Calculations on NaZnSb [P4/nmm] with DFT-PBEsol yield a product of resistivity and electron mean free path along the c direction of 394.0 10⁻¹⁶ Ω m².

Calculations on w-BN [P6_3mc] ((10-10)-plane biaxial strain: -1%) with non-SCC DFTB (tight binding) (remark: without LO-TO splitting) yield a maximum zone-center phonon frequency (no LO-TO splitting) of 985 cm^-1. Measurements on unstrained BN (hexagonal, AA' stacking, P63/mmc) find a highest zone-centre phonon of 1366 cm⁻¹ (Raman spectroscopy).

Calculations on β-cristobalite SiO2 [I-42d] ((001)-plane biaxial strain: -3%) with DFT-PBEsol yield a c33 of 94.98 GPa, a c44 of 24.95 GPa, a strain-induced change in total energy of 3.624 meV/atom, an average in-plane stress (tensile positive) of -1.174 GPa, a ν_H of 0.088 and a longitudinal sound speed in the polycrystalline material of 5.338 km s⁻¹. Experiment gives unstrained SiO2 (amorphous) a Poisson's ratio of 0.17. Experiment gives unstrained SiO2 (α-quartz, P3121) a longitudinal speed of sound of 6.05 km/s (298 K).

Calculations on rock-salt BaSe (uniaxial strain ∥ [110]: -1.5%) with vdW-DF-C09 (remark: doubtful) yield an electron band mass of 0.36 m_0.

With SCAN, we obtain for Sr3Al2Si2 [Immm] a DOS within ~0.2 eV of E_F of 0.267 states/eV per atom.

With revPBE, we obtain for ZnTe an electron band mass of 0.09 m_0. Experimentally, it has an electron mass of 0.124 m_e.

With rev-vdW-DF2, we obtain for SiC [P-6m2] ((0001)-plane biaxial strain: -1%) (remark: without LO-TO splitting) a maximum zone-center phonon frequency (no LO-TO splitting) of 1037 cm^-1. When unstrained SiC (3C (zinc blende), F-43m) is measured, the highest zone-centre phonon is 797.5 cm⁻¹ (292 K, FTIR reflectance).

With DFT-PBE, we obtain for half-Heusler ZrNiSn [F-43m] a computed minimum direct band gap of 0.950 eV. When it is measured, the smallest direct gap is 1.0 eV (half-Heusler, single crystal, optical reflectivity with Kramers-Kronig analysis).

With DFT-HSE06, we obtain for KI [Fm-3m] a computed bandgap energy of 4.74 eV. In the lab, KI (Fm-3m) shows a band gap of 6.0 eV (rocksalt).

Calculations on CuAu-ordered InGaSb2 with r²SCAN+rVV10 (remark: doubtful: so small a gap may close between the k-points) yield a computed bandgap energy of 0.06 eV. When Ga0.5In0.5Sb (alloy, F-43m) is measured, the band gap is 0.34 eV.

Calculations on Zr [Fm-3m] with DFT-PBEsol yield a DOS within ~0.2 eV of E_F of 1.424 states/eV per atom, an average band velocity magnitude at E_F of 5.082 10⁵ m/s, an isotropically averaged Drude plasma energy of 6.889 eV and a product of resistivity and electron mean free path, averaged over directions of 5.679 10⁻¹⁶ Ω m².

With SCAN, we obtain for zinc-blende AlAs [F-43m] an average volume per atom of 22.8 Å³/atom. As measured, it has a volume of 22.67 Å³/atom (diffraction).

Calculations on B2NP [Pmc2_1] with HSE03 yield a computed minimum direct band gap of 1.580 eV.

With DFT-r2SCAN, we obtain for Ta2GeSi3 [P4mm] an electrical resistivity at 300 K of 10.7 μΩ·cm. As measured, TaGe0.5Si1.5 (alloy, P6222) has a resistivity of 73 μΩ cm (298 K).

Calculations on AuGa2 [Fm-3m] ((001)-plane biaxial strain: +1.5%) with DFT-PBEsol yield an electrical resistivity at 300 K of 9.8 μΩ·cm. In experiments on unstrained AuGa2 (Fm-3m), the resistivity is 13 μΩ cm (295 K, quoted from Jan et al.).

Calculations on Sr2PdSe3 [Immm] with SevenNet-l3i5 (machine-learned potential) yield a shear modulus (VRH average) of 19.88 GPa, an isotropic Young's modulus in the Voigt–Reuss–Hill (VRH) scheme of 52.05 GPa, a ν_H of 0.309, a longitudinal sound speed in the polycrystalline material of 3.742 km s⁻¹, a transverse elastic wave velocity in the polycrystal of 1.967 km s⁻¹ and a Debye temperature from elastic constants of 215.8 K.

Calculations on rutile ZnF2 ((001)-plane biaxial strain: +2%) with PBEsol+D3 yield a strain-induced change in total energy of 3.216 meV/atom and an average in-plane stress (tensile positive) of 2.419 GPa.

With DFT-r2SCAN, we obtain for infinite-layer CaCuO2 a lowest ω_opt(Γ) (< 0 if imaginary) of 132.4 cm^-1.

Calculations on B1 ScN (external pressure of 1.5 GPa) with PET-OMAD-S (machine-learned potential) yield a longitudinal sound speed in the polycrystalline material of 9.741 km s⁻¹, a transverse elastic wave velocity in the polycrystal of 6.141 km s⁻¹ and a Debye temperature from elastic constants of 903.5 K. Measurements on ScN (Fm-3m) at ambient pressure find a Debye temperature of 721 K.

Calculations on Ca4Se3O [Pm-3m] with PET-OMAD-S (machine-learned potential) yield a shear modulus (VRH average) of 38.45 GPa, an isotropic Young's modulus in the Voigt–Reuss–Hill (VRH) scheme of 93.79 GPa, a frequency of the highest optical mode at Γ in the computed cell of 254.8 cm^-1, a ν_H of 0.220, a longitudinal sound speed in the polycrystalline material of 5.338 km s⁻¹ and a transverse elastic wave velocity in the polycrystal of 3.200 km s⁻¹.

With PET-OMAD-S (machine-learned potential), we obtain for BNO4 [I-4] (remark: without LO-TO splitting) a maximum zone-center phonon frequency (no LO-TO splitting) of 973 cm^-1.

Calculations on AgPN2 [I-42d] with DFT-PBEsol yield a lowest ω_opt(Γ) (< 0 if imaginary) of 95.26 cm^-1, a mean high-frequency relative permittivity of 6.181, a zero-frequency electronic refractive index (directional average) of 2.486 and an optical birefringence (extraordinary minus ordinary) of -0.068.

Calculations on Li8PbO6 [R-3] with DFT-PBE yield an electron band mass of 0.68 m_0.

With WC, we obtain for In [I4/mmm] (external pressure of 2 GPa) an average volume per atom of 25.2 Å³/atom. Measurements on In (I4/mmm) at ambient pressure find a volume of 26.14 Å³/atom (diffraction).